First-principles data

* orthorhombic lanthanum indate (space group Pnma): PBEsol volume 13.9 Å³/atom; vs experimental value: volume = 13.97 Å³/atom (295 K, diffraction)
* Y2S (space group P4/nmm): r²SCAN volume 25.9 Å³/atom
* AgCs2NbS4 (space group Fddd): r²SCAN+rVV10 volume 31.7 Å³/atom; vs experimental value: volume = 32.21 Å³/atom (diffraction)
* Co2Zr (space group Fd-3m): PBEsol volume 13.1 Å³/atom; vs experimental value: volume = 13.89 Å³/atom (diffraction)
* SSe4Zn5 (space group R3m): r²SCAN+rVV10 volume 21.9 Å³/atom
* CaMn3O14P4 (space group P21/c): r²SCAN volume 11.8 Å³/atom
* Y2ZnSe (space group Cmcm): r²SCAN volume 23.8 Å³/atom
* Nb3Ge2 (space group P4/mbm): r²SCAN volume 16.7 Å³/atom